Simulation summary

Task: estimate the HSE06 result for wurtzite ZnSe (space group P63mc).
Answer: theoretical minimum direct band gap 2.558 eV
In the lab, ZnSe (P63mc) shows a band gap of 2.8 eV (wurtzite, 0 K, direct).

Task: estimate the rev-vdW-DF2 result for monoclinic Cs3NaAuI2Cl (space group No. 6).
Answer: theoretical minimum direct band gap 3.229 eV

Task: estimate the WC result for rhombohedral In5Al2P4As3 (space group No. 160) (biaxially strained by +2.4% in the (0001) plane).
Answer: theoretical minimum direct band gap 0.420 eV

Q: What does DD-r2SCANH give for w-boron nitride (ε_[11-20] = -2.4%, uniaxial)?
A: The theoretical minimum direct band gap is 10.66 eV.
In experiments on BN (hexagonal (layered), P63/mmc), the smallest direct gap is 6.42 eV (film, 300 K, photocurrent excitation spectroscopy).

Q: What does r2SCAN-L give for Cd4S3Se (space group I4/mmm) (-2% uniaxial strain along [100])?
A: The theoretical minimum direct band gap is 1.161 eV.

Q: What does r2SCAN-L give for trigonal Rb2ZrCl6 (rubidium hexachlorozirconate) (space group No. 164)?
A: The theoretical minimum direct band gap is 3.671 eV.

Task: estimate the HSE06 result for trigonal InAl5As3P3 (space group No. 156) (biaxially strained by -1% in the (0001) plane).
Answer: theoretical minimum direct band gap 2.010 eV, energy relative to the unstrained structure 2.484 meV/atom and half-trace of the in-plane stress tensor (compression negative) -1.792 GPa

Q: What does DD-r2SCANH give for MgZn2SSe2 (space group I-4m2)?
A: The theoretical minimum direct band gap is 3.470 eV.

Q: What does GW (G0W0 from r2SCAN) give for orthorhombic Ag2GeTe2Se (space group No. 36) (using the Ag2GeTe2S cell parameters)?
A: The theoretical minimum direct band gap is 0.804 eV.

Task: estimate the r²SCAN result for rhombohedral BaSrSeTe (space group No. 160).
Answer: theoretical minimum direct band gap 2.582 eV

Task: estimate the LDA result for trigonal Lu2S2Te (space group No. 164) (using the La2S2Te cell parameters).
Answer: theoretical minimum direct band gap 2.044 eV

Q: What does r2SCAN+rVV10+SOC give for BaCaF4 (space group I41/amd)?
A: The theoretical minimum direct band gap is 7.492 eV.

Q: What does HSE06 give for rhombohedral HgBe3S3Se (space group No. 160) (ε_[11-20] = +2%, uniaxial)?
A: The theoretical minimum direct band gap is 2.267 eV.

Q: What does evGW0@r2SCAN give for CuNbO3 (space group C2/m)?
A: The theoretical minimum direct band gap is 2.692 eV.
As measured, it has a smallest direct gap of 2.09 eV (powder, diffuse reflectance).

Task: estimate the HISS result for orthorhombic AgGaSTe (space group No. 24).
Answer: theoretical minimum direct band gap 1.973 eV

Q: What does r2SCAN0 give for Cs2InScS4 (space group P-3m1) (on the lattice of Rb2InScS4)?
A: The theoretical minimum direct band gap is 4.102 eV.

Task: estimate the HISS+SOC result for Ge3Si (space group P-6m2).
Answer: theoretical minimum direct band gap 1.160 eV

Q: What does vdW-DF-cx give for rhombohedral Pb2Bi2STe4 (space group No. 160)?
A: The theoretical minimum direct band gap is 0.373 eV.

Task: estimate the r2SCAN+D3(BJ) result for monoclinic CaN2Cl2 (space group No. 12) ((001) in-plane biaxial strain of +2.4%, no out-of-plane cell relaxation).
Answer: theoretical minimum direct band gap 6.215 eV

Task: estimate the LDA result for HP3-silicon disulfide (uniaxial [001] strain of -4.5%, laterally clamped).
Answer: theoretical minimum direct band gap 2.939 eV

Task: estimate the HSEsol result for monoclinic Cu2Ga2SSe3 (space group No. 5).
Answer: theoretical minimum direct band gap 1.590 eV and hole conductivity effective mass (directional harmonic mean) 0.316 m0
In the lab, CuGaS0.5Se1.5 (alloy, I-42d) shows a band gap of 1.87 eV (experimental value quoted from Samanta).

Task: estimate the GW (G0W0 from r2SCAN) result for trigonal GaAl5PAs5 (space group No. 156) ((0001) in-plane biaxial strain of +2.4%, no out-of-plane cell relaxation).
Answer: theoretical minimum direct band gap 2.015 eV

Task: estimate the r2SCAN+rVV10 result for ZnSeO4 (space group I41/a) (on the lattice of ZnMoO4).
Answer: theoretical minimum direct band gap 2.365 eV

Q: What does HSE06 give for HfTi2O6 (space group Cm)?
A: The theoretical minimum direct band gap is 4.044 eV.